We ran r2SCAN on monoclinic NaLiWO4 [Cc, No. 9] (remark: without LO-TO splitting) and found that its top zone-centre optical mode is 961 1/cm. We ran LDA on monoclinic Al(SCN)S [P21/m, No. 11] (remark: without LO-TO splitting) and found that its top zone-centre optical mode is 2169 1/cm. We ran r2SCAN on Na3SrW4O7N5 [P1] (remark: without LO-TO splitting) and found that its top zone-centre optical mode is 1081 1/cm. When orthorhombic rubidium difluoroiodate [Pca21, No. 29] is calculated with r2SCAN+rVV10 (remark: without LO-TO splitting), the top zone-centre optical mode is 849 1/cm. We ran r2SCAN on tetragonal K2CdSnS4 [I-4, No. 82] (remark: without LO-TO splitting) and found that its top zone-centre optical mode is 353 1/cm. When monoclinic LiTe2Cl3 [C2/m, No. 12] is calculated with r2SCAN+D4 (remark: without LO-TO splitting), the top zone-centre optical mode is 401 1/cm. We ran r2SCAN+rVV10 on cubic K4Li3Be3(BF4)F12 [P-43n, No. 218] (remark: without LO-TO splitting) and found that its top zone-centre optical mode is 1081 1/cm. We ran r2SCAN on CaAl2Si2-type BaCd2As2 (remark: without LO-TO splitting) and found that its top zone-centre optical mode is 163 1/cm. When monoclinic zirconium nitride iodide [Cc, No. 9] is calculated with r2SCAN+rVV10 (remark: without LO-TO splitting), the top zone-centre optical mode is 729 1/cm. When ZrBr2 [C2/m] is calculated with r2SCAN+rVV10 (remark: without LO-TO splitting), the top zone-centre optical mode is 268 1/cm. We ran r2SCAN+rVV10 on cubic bismuth telluride iodide [F-43m, No. 216] (remark: without LO-TO splitting) and found that its top zone-centre optical mode is 146 1/cm. Measurements on BiTeI (trigonal layered ambient-pressure phase, P3m1) find a highest zone-centre phonon of 150 cm⁻¹ (single crystal, polarised Raman spectroscopy). We ran r2SCAN+rVV10 on Sr3As10P4 [P21/c] (remark: without LO-TO splitting) and found that its top zone-centre optical mode is 418 1/cm. When orthorhombic lithium orthotitanate [Cmcm, No. 63] is calculated with r2SCAN (remark: without LO-TO splitting), the top zone-centre optical mode is 766 1/cm. We ran r2SCAN on tetragonal K4Ba2Sb2O [I4/mmm, No. 139] (remark: without LO-TO splitting) and found that its top zone-centre optical mode is 309 1/cm. When orthorhombic K2AuNbO4 [Amm2, No. 38] is calculated with r2SCAN+rVV10 (remark: without LO-TO splitting), the top zone-centre optical mode is 831 1/cm. When NaLiV2O6 [C2/c] is calculated with r2SCAN (remark: without LO-TO splitting), the top zone-centre optical mode is 988 1/cm.